DFT results

Ba-Mg compound BaMg2, (10-10)-oriented slab, roughly 11 angstroms thick
functional: PBEsol
lattice constant a: 6.553 Å
lattice constant b: 10.44 Å
mean distance to the nearest neighbour: 3.297 Å
height between the outermost atoms: 9.498 Å

AsSbSTe2 [C2/m]
functional: PBE
lattice constant a: 20.52 Å
lattice constant b: 4.101 Å
lattice constant c: 7.089 Å
density: 5.437 g/cm³
mean distance to the nearest neighbour: 2.698 Å
β of the conventional cell: 97.77 °

Zr2CN [R-3m]
functional: PBEsol
lattice constant a: 3.261 Å
lattice constant c: 15.99 Å
density: 7.052 g/cm³
mean distance to the nearest neighbour: 2.304 Å
shortest distance between two atoms: 2.301 Å

In4SiGe3O14 [R-3m]
functional: PBE
lattice constant a: 6.956 Å
lattice constant c: 16.80 Å

B2 IrGa
functional: r²SCAN
lattice constant a: 3.030 Å
observed: a = 3.004 Å (CsCl type)

Sc-Cd compound ScCd3 [P63/mmc]
functional: r²SCAN
lattice constant a: 6.344 Å
lattice constant c: 4.851 Å
observed: a = 6.33 Å (Ni3Sn type)

ordered SnSe0.5Te0.5 [R-3m], Cl substitutional on Se (ClSe), on 1 of 7 sublattice sites
functional: PBE
lattice constant a: 4.440 Å
lattice constant c: 21.70 Å
mean distance from the doped site to its 6 nearest neighbours: 3.208 Å
change in volume per atom: 2.178 %

lead titanium oxide (PbTiO3) [Pmm2], N substitutional on O (NO) (site 1 of 3), (100)-oriented, in-plane biaxial strain of +0.75%, 1 of 18 sites doped
functional: PBEsol
lattice constant a: 3.868 Å
lattice constant b: 3.903 Å
lattice constant c: 4.241 Å
mean distance from the doped site to its 2 nearest neighbours: 2.002 Å
change in volume per atom: 0.508 %

ordered Ge0.5Si2.5N4 [Pm], Sb substitutional on Si (SbSi) (site 5 of 5), 20% Sb doping
functional: PBEsol
lattice constant a: 7.757 Å
lattice constant b: 3.001 Å
lattice constant c: 7.713 Å
mean distance from the doped site to its 4 nearest neighbours: 2.070 Å
change in volume per atom: 6.679 %

strontium aluminum gallium nitride (Sr6AlGaN6) [P-6], C substitutional on N (CN) (next to 1 Ga), on 1 of 12 sublattice sites
functional: r²SCAN
lattice constant a: 7.587 Å
lattice constant c: 5.415 Å
mean distance from the doped site to its nearest neighbour: 1.953 Å
change in volume per atom: 1.090 %

Y-Pd-Al compound YPdAl [P31m], Co substitutional on Pd (CoPd) (9-fold site), on 1 of 9 sublattice sites
functional: PBEsol
lattice constant a: 7.020 Å
lattice constant c: 4.026 Å
mean distance from the doped site to its 9 nearest neighbours: 2.789 Å
change in volume per atom: -1.274 %

B2 NiAl
functional: PBEsol
lattice constant a: 2.862 Å
observed: a = 2.882 Å (B2)

Pb3SSeTe [P3m1], In substitutional on Pb (InPb) (next to 3 S and 3 Te), on 1 of 12 sublattice sites
functional: r²SCAN
lattice constant a: 4.392 Å
lattice constant c: 10.73 Å
mean distance from the doped site to its 6 nearest neighbours: 2.986 Å
change in volume per atom: -0.991 %

Mo2STe3 [P-3m1]
functional: rev-vdW-DF2
lattice constant a: 3.441 Å
lattice constant c: 27.30 Å

WVS2Se2 [P-6m2], Bi substitutional on Se (Bi_Se), on 1 of 8 sublattice sites
functional: PBE+D3(BJ)
lattice constant a: 3.175 Å
lattice constant c: 12.71 Å
mean distance from the doped site to its 3 nearest neighbours: 2.889 Å
change in volume per atom: 1.329 %

Sn4S7Se [R3m], P substituting for S (site 2 of 3), 1 in 14
functional: LDA
lattice constant a: 7.358 Å
lattice constant c: 17.60 Å
mean distance from the doped site to its 3 nearest neighbours: 2.569 Å
change in volume per atom: 0.204 %

beta-Mn2V2O7, In substitutional on Mn (In_Mn), on 1 of 6 sublattice sites
functional: PBE
lattice constant a: 6.381 Å
lattice constant b: 8.860 Å
lattice constant c: 5.087 Å
mean distance from the doped site to its 6 nearest neighbours: 2.199 Å
change in volume per atom: 1.404 %

ordered Ge0.75Si0.25 [R-3m], Ga substitutional on Ge (GaGe) (site 2 of 3), biaxial ε∥ = +1% in (0001) ({111} in cubic indices), 1/24 substitution
functional: PBE
lattice constant a: 4.057 Å
lattice constant c: 39.27 Å
mean distance from the doped site to its 4 nearest neighbours: 2.470 Å
change in volume per atom: 0.344 %

B20 RuGe [P213]
functional: PBEsol
lattice constant a: 4.829 Å
density: 10.24 g/cm³
mean distance to the nearest neighbour: 2.449 Å
shortest distance between two atoms: 2.449 Å
observed: a = 4.846 Å (FeSi type, x-ray diffraction)

ordered Sn0.25Si0.25Ge0.5 [P-4m2]
functional: r²SCAN
lattice constant a: 4.111 Å
lattice constant c: 5.856 Å

Ga2PAs [Pmn21]
functional: PBEsol
lattice constant a: 3.925 Å
lattice constant b: 7.853 Å
lattice constant c: 5.534 Å
density: 4.777 g/cm³
mean distance to the nearest neighbour: 2.375 Å
shortest distance between two atoms: 2.354 Å

lead tin selenide (PbSnSe2) [P1]
functional: PBEsol
lattice constant a: 4.254 Å
lattice constant b: 7.367 Å
lattice constant c: 11.27 Å

Pd [Fm-3m], substitutional Ga impurity (GaPd), on 1 of 27 sublattice sites
functional: PBEsol
lattice constant a: 3.870 Å
mean distance from the doped site to its 12 nearest neighbours: 2.715 Å
change in volume per atom: -0.213 %

barium tungsten rhenium oxide (Ba2WReO6) [Fm-3m]
functional: PBEsol
lattice constant a: 8.031 Å

monoclinic HfO2 [P21/c]
functional: PBE
lattice constant a: 5.161 Å
lattice constant b: 5.212 Å
lattice constant c: 5.352 Å
density: 9.850 g/cm³
mean distance to the nearest neighbour: 2.087 Å
β of the conventional cell: 99.66 °
observed: a = 5.116, b = 5.172, c = 5.295 Å (on the paper's own axes), density = 10.3 g/cm³ (monoclinic, powder)

SrAl2Si2 [P-3m1], Ga substituting for Si, 1 in 12
functional: PBEsol
lattice constant a: 4.175 Å
lattice constant c: 7.374 Å
change in volume per atom: 0.473 %

barium strontium hafnium oxide (BaSrHf2O6) [Cmmm], N substitutional on O (NO) (site 2 of 3), 8.33% N doping
functional: PBEsol
lattice constant a: 8.181 Å
lattice constant b: 8.339 Å
lattice constant c: 4.145 Å
mean distance from the doped site to its 2 nearest neighbours: 2.131 Å
change in volume per atom: 1.015 %

In2AlP2As [P3m1], Ge substitutional on P (GeP) (next to 3 Al and 1 In), on 1 of 8 sublattice sites
functional: PBE
lattice constant a: 4.153 Å
lattice constant c: 10.31 Å
mean distance from the doped site to its 4 nearest neighbours: 2.536 Å
change in volume per atom: 1.007 %

luzonite-type In0.25Ga0.75As
functional: PBE
lattice constant a: 5.874 Å

LiOH [P4/nmm]
functional: rev-vdW-DF2
lattice constant a: 3.529 Å
observed: a = 3.553, c = 4.348 Å (298 K, X-ray powder diffraction)

ordered MnSe0.5Te0.5 [P-6m2], Sb substitutional on Se (SbSe), on 1 of 9 sublattice sites
functional: PBEsol
lattice constant a: 3.825 Å
lattice constant c: 6.169 Å
mean distance from the doped site to its 6 nearest neighbours: 2.716 Å
change in volume per atom: -0.331 %

indium gallium selenide (In2GaSe3) [Cm]
functional: PBE+D3(BJ)
lattice constant a: 20.15 Å
lattice constant b: 3.949 Å
lattice constant c: 9.351 Å
density: 5.340 g/cm³
mean distance to the nearest neighbour: 2.571 Å
β of the conventional cell: 116.3 °